CrP2O8 (space group C2/c) | r²SCAN | volume per atom 12.8 Å3/atom
In4SeS3 (space group Pmn21) | r2SCAN+rVV10 | volume per atom 30.2 Å3/atom
In2GeS4 (space group C2/m) | r²SCAN | volume per atom 22.4 Å3/atom
Na4ReO4N (space group I4) | r²SCAN | volume per atom 12.5 Å3/atom
RbLiZn2O3 (space group P42/mnm) | r²SCAN | volume per atom 13.0 Å3/atom; vs experiment: volume = 13.08 Å³/atom (diffraction)
SrHfGe2O7 (space group C2) | r²SCAN | volume per atom 13.8 Å3/atom
Mg3Fe2O7 (space group Cmc21) | r2SCAN+U | volume per atom 9.8 Å3/atom
LaMo3(BO3)4 (space group R32) | r2SCAN+U | volume per atom 11.3 Å3/atom